| Compound | Symmetry | Case | Functional | Remark | Result | measured |
|---|---|---|---|---|---|---|
| TbAgOSe | P4/nmm | - | r²SCAN | - | bulk modulus B0 85 GPa | - |
| ScTe | P6_3/mmc | - | the bands' velocities (r2SCAN, with PBEsol's spin-orbit correction) | - | r2SCAN plasma frequency 2.22 eV | - |
| Cd2SeS | R3m | temperature: 300 | Boltzmann equation in PET-MAD, on a structure that the potential relaxed and DFT didn't | - | coherence fraction κC/κL at 300 K (MLIP, BTE) 1.04 %; relative contribution of four-phonon processes to the scattering of heat-carrying modes at 300 K, from the Boltzmann transport equation with a machine-learned potential 39.4 %; phonon mean free path at which the normalized cumulative κL reaches 0.5 (BTE with an MLFF, T = 300 K) 156.0 nm; a-axis lattice thermal conductivity at 300 K (BTE, machine-learned potential) 7.28 W/m-K; lattice thermal conductivity along the b axis at 300 K from the Boltzmann transport equation with a machine-learning potential 7.28 W/m-K; κL,c(300 K) from MLIP + phonon BTE 7.59 W/m-K | - |
| HgSO4 | Pmn2_1 | - | r2SCANh | - | static dielectric constant ε0 11.4 | - |
| zircon-type TaBO4 | - | - | PBE0 | - | mean atomic volume 8.8 Å³ per atom | volume 8.82 Å³/atom (diffraction) |
| BiAuO2 | P2_1/m | - | G0W0 with spin-orbit coupling | - | theoretical energy gap 1.77 eV | - |
| TiAl3-type HfGa3 | - | - | r²SCAN | - | λ⟨ω²⟩ (r2SCAN) 82 meV²; logarithmic average phonon frequency ω_log in r2SCAN 14.3 meV; Jd (clean limit) 0.00 MA/cm² | - |
| ScZr4N5 | I4/m | - | r²SCAN | - | superconducting gap variation across the Fermi surface (r2SCAN, SOC-corrected where applicable) 50 %; clean-limit λL (r2SCAN, SOC-corrected where applicable) 35 nm; ξ_clean (r²SCAN, incl. spin-orbit coupling correction, if any) 98 nm; λep⟨(ħω)²⟩ in r²SCAN, including any correction for spin–orbit coupling 1137 meV²; ω_log (r2SCAN, with any SOC correction) 33.6 meV | - |
| ordered Mg0.25Zn0.75O | Cm | - | r²SCAN | - | ΔEf -1.95 eV per atom | - |
| MgPd6Tl | I4mm | - | r²SCAN | - | bulk modulus B0 146 GPa | - |
| GeNb2O6 | C2/c | - | HSE06, on the structure from r2SCAN, of the electrons alone, at long wavelengths | - | HSE06 birefringence 0.231; n (HSE06) 2.346 | - |
| YScO2(O2) | Cm | - | HSE06 | - | theoretical Eg^dir 5.58 eV; theoretical band gap with SOC 5.37 eV; D_calc 4.70 g/cm3; decomposition energy (negative if stable) 102 meV/atom | - |
| Zr3Tc2In | P4/mmm | - | r²SCAN | - | smallest principal value of the phonon-limited resistivity tensor at 300 K 17.72 micro-ohm cm | - |
| SrLa3MgAlO8 | Amm2 | - | r²SCAN | - | maximum directional lattice thermal conductivity at 300 K from the Boltzmann transport equation with r2SCAN 2.76 W/m-K | - |
| (20-21)-oriented NaAg3Ga2 surface | P6/mmm | - | r²SCAN | - | surface energy σ 0.75 J/m^2 | - |
| LuFe2 | P63/mmc | - | r2SCAN+DMFT at 600 K with a fixed double counting | - | daylight transmittance of a 10 nm film of the metal from dynamical mean-field theory 23 %; theoretical paramagnetic-state gap in the dynamical mean-field theory calculation of optical properties 0.0 eV; ratio of DMFT to DFT optical spectral weight up to 0.5 eV 90 %; absorption coefficient at a wavelength of 5000 nm from dynamical mean-field theory 27.7 per μm; reflectance at a wavelength of 5000 nm from dynamical mean-field theory 84 %; solar-weighted absorptance of a smooth, flat surface from dynamical mean-field theory 36.5 % | - |
| Bi6IrO12 | R-3 | - | HSE06 | - | theoretical Eg^dir 1.57 eV; theoretical band gap with SOC 1.36 eV | - |
| Y6CdTl5 | Cmmm | - | r²SCAN | the magnetic order is undecided | highest magnetic moment on any atom 0.11 Bohr magnetons; spontaneous magnetization 0.04 T; abs((N_↑ − N_↓)/(N_↑ + N_↓)) at EF 3 %; magnetic energy difference ΔE = E_other − EFM (lowest-energy other order) 1 meV per magnetic atom | - |
| Mg2CdTe3 | Cc | - | r²SCAN | - | EPC constant λ at a p-type doping level of 0.1 holes/atom (r2SCAN) 0.49; logarithmic average frequency of the Eliashberg function α²F(ω) from r2SCAN with 0.1 doped holes per atom 4.8 meV; anisotropic Tc at a doping of 0.1 holes per atom (r2SCAN) 0.4 K; superconducting critical temperature Tc at a hole concentration of 0.1 per atom in r2SCAN 0.4 K | - |
| MgGaVO4 | P4_122 | - | r2SCAN+U | - | bulk modulus B0 193 GPa | - |
| AgSe | C2/m | - | HSE06 with spin-orbit coupling | - | signed inversion gap at the HSE06 level (positive if normal, negative if inverted) 0.47 eV; HSE06 band gap including spin–orbit coupling 0.00 eV; topological energy gap from the HSE06 hybrid functional 0.00 eV | - |
| ZnCo3Fe8O16 | P-4m2 | - | r2SCAN+U with independent particles and r2SCAN+U's gap, at long wavelengths | - | Δn(ω→0) in the IPA 0.000; long-wavelength refractive index (IPA) 2.30 | - |
| AcPtAl | Pnma | - | r²SCAN | - | bulk modulus B0 62 GPa | - |
| CaReN3 | C2/c | - | HSE06 | - | theoretical Eg^dir 2.95 eV | - |
| HfZr2N | C222_1 | spin-orbit: if heavy | derived from Eliashberg theory (on r2SCAN's linear response, with PBEsol's spin-orbit correction) | - | Jd (clean limit) 0.00 MA/cm² | - |
| LiSr3Ti5Ta3O21 | Cmc2_1 | - | TASK | - | theoretical difference between the minimum direct gap and the fundamental gap with the TASK functional 0.00 eV | - |
| HfCo3Al2 | P-3m1 | - | r²SCAN | - | highest magnetic moment on any atom 1.07 Bohr magnetons; spontaneous magnetization 0.00 T; abs((N_↑ − N_↓)/(N_↑ + N_↓)) at EF 0.00 %; magnetic energy difference ΔE = E_other − EFM (lowest-energy other order) -31 meV per magnetic atom | - |
| KMn3O6 | C2/c | - | r2SCAN+U | without scattering by spins | BTE-calculated LTC along the a axis at 300 K using r2SCAN+U 2.00 W/m-K; b-axis lattice thermal conductivity κl at T = 300 K from Boltzmann transport theory at the r²SCAN+U level 15.12 W/m-K; κL along c at 300 K (r2SCAN+U, phonon BTE) 5.03 W/m-K; lattice thermal conductivity along the most conductive direction at 300 K (BTE, r2SCAN+U) 15.12 W/m-K; r2SCAN+U BTE mean phonon thermal conductivity at 300 K neglecting phonon-isotope scattering 7.15 W/m-K | - |
| Rb2Se2O5 | P1 | - | HSE06+D3 | - | theoretical Eg^dir 5.07 eV; theoretical band gap with SOC 4.99 eV; D_calc 3.83 g/cm3; decomposition energy (negative if stable) 1 meV/atom | - |
| Zr2Ti2N3 | C2/m | - | r²SCAN | - | electrical resistivity of a square nanowire 8 nm wide at 300 K (r2SCAN, with any SOC correction) 46.9 micro-ohm cm; τ_Drude (300 K, r2SCAN, SOC-corrected where applicable) 9.6 fs; phonon contribution to the resistivity at 77 K from Ziman's formula with the r2SCAN functional and any spin-orbit coupling (SOC) correction 2.87 micro-ohm cm; r2SCAN plasma frequency 3.66 eV; relative increase in electron-phonon resistivity with temperature at 300 K in r²SCAN (spin-orbit correction included, if any) 0.453 % per K; r2SCAN electrical resistivity anisotropy ratio (max/min, including any SOC correction) 1.49 | - |
| SrBe2N2 | I4/mcm | - | r2SCAN, at 300 K with vibrations | - | equilibrium volume at 300 K (r2SCAN + phonons) 12.04 Å³ per atom | volume 11.93 Å³/atom (diffraction) |
| CaBiO3 | P21/c | - | r2SCAN+rVV10 | - | mean atomic volume 14.2 Å³ per atom | - |